Calculated properties

SnSTe, two-dimensional crystal, keeping the MoSTe lattice
functional: revPBE+SOC
remark: doubtful
electron work function: 5.88 eV

orthorhombic barium orthosilicate [Pnma], at 6 GPa
functional: PET-OMAD-S (machine-learned potential)
mean atomic volume: 14.7 A^3/atom
experiment: Ba2SiO4 (Pnma) at ambient pressure: volume = 15.84 Å³/atom (diffraction)

Cs$_2$AgYF$_6$ [Fm-3m], keeping the Cs$_2$NaYF$_6$ lattice
functional: r2SCAN
theoretical energy gap: 3.85 eV

fluorite-type CoSi2 [Fm-3m], +0.8% biaxial strain in the (001) plane
functional: r2SCAN
theoretical energy gap: 0.00 eV

NiAl7 [Cmmm], -3% uniaxial strain along [100]
functional: PBE
longest Al–neighbour distance in the first coordination sphere: 3.233 Å
mean transverse strain ε$_{trans}$: 1.259 %

WMo$_2$Ni$_2$ [C2/m], [100] axis strained uniaxially by -2%
functional: PET-OMat-S (machine-learned potential)
strain energy: 5.430 meV atom⁻¹
uniaxial stress (tension positive): -6.388 GPa

ZrRu3B2 [P6/mmm]
functional: SevenNet-l3i5 (machine-learned potential)
K$_0$: 255 GPa

Au [Fm-3m]
functional: r2SCAN
average DOS within approximately ±0.2 eV of the Fermi level: 0.271 states/eV per atom
average Fermi velocity: 14.23 10⁵ m/s